Computed values

compound, space group, system, functional, remark, result, experiment
Si3GeO8, C2, "neutral Si vacancy (site 2 of 2), 24-atom cell, from the pure elements", PBE+D3(BJ), -, E_form 14.69 eV, -
orthorhombic ThGa, Pnma, "neutral nitrogen interstitial (Nᵢ), 32-atom cell", PBEsol, -, DOS near E_F (about ±0.4 eV) 0.821 states/eV per atom, -
cubic Mg₃Sc, Pm-3m, "cadmium substitutional on magnesium (CdMg), 1 in 24", PBEsol, -, energy of substitution -0.42 eV, -
I-gold(I) bromide, -, "cadmium substitutional on gold (CdAu), 25% Cd", LDA, -, calculated energy gap between occupied and unoccupied states 0.000 eV, -
nitratine (sodium nitrate), -, "neutral sodium-site vacancy (VNa), 40-atom cell", revPBE+D3(BJ), -, net spin magnetization integrated over the cell 0.997 μB; maximum local spin moment 0.036 μB, -
ZrNCl, R-3m, -, PBE+D3(BJ), -, cell volume per atom 17.2 Å3/atom, volume 17.29 Å³/atom (diffraction)
orthorhombic TiSnTe₄(110) slab, Imma, 8.5 Å film, PBE, -, specific surface energy 0.15 J/m^2, -
monoclinic In₂Al₃P₂As₃, Cm, "neutral arsenic antisite on the indium site (AsIn) (next to 3 As and 1 P), 30-atom cell, from the pure elements", PBE+D3(BJ), doubtful: it includes the strain energy of another functional's geometry, E_form 1.41 eV, -
rhombohedral KSbO₃ (potassium metaantimonate), R-3, "(11-20) slab, 11.0 Å film", PBEsol, -, IP 6.05 eV, -
orthorhombic InGa₃As₄, Amm2, "mercury substitutional on indium (HgIn), 1 in 4", PBEsol, doubtful: it includes the strain energy of another functional's geometry, energy of substitution 1.10 eV, -
rhombohedral CSi₃, R3m, -, PBEsol, -, lattice constant a 3.313 Å; unit cell dimension c 18.00 Å; mass per unit volume 2.804 g/cc; mean nearest-neighbour (NN) spacing 2.016 Å; shortest interatomic distance d_min 1.909 Å, -
monoclinic ZrSnS₄, P2/m, -, PBE+D3(BJ), -, formation energy per atom -1.05 eV per atom, -
orthorhombic LiBC₅(010) slab, Amm2, 3.8 Å film, PBEsol+D3, -, calculated electronic band gap 0.00 eV, -
orthorhombic SrCu₂O₃(100) slab, Cmmm, 5.9 Å film, r2SCAN, -, WF 3.97 eV, -
Pt3S2Se4, P3m1, "neutral S vacancy (site 1 of 2), 36-atom cell", rev-vdW-DF2, -, DOS near E_F (about ±0.4 eV) 0.272 states/eV per atom, -
BiSbSe2Te, R3m, "sheet, 2 layers", HSE06@PBE, -, calculated direct band gap 0.961 eV, "bulk BiSbSe2Te (alloy, R-3m): band gap 0.16 eV (300 K, onset of infrared transmittance)"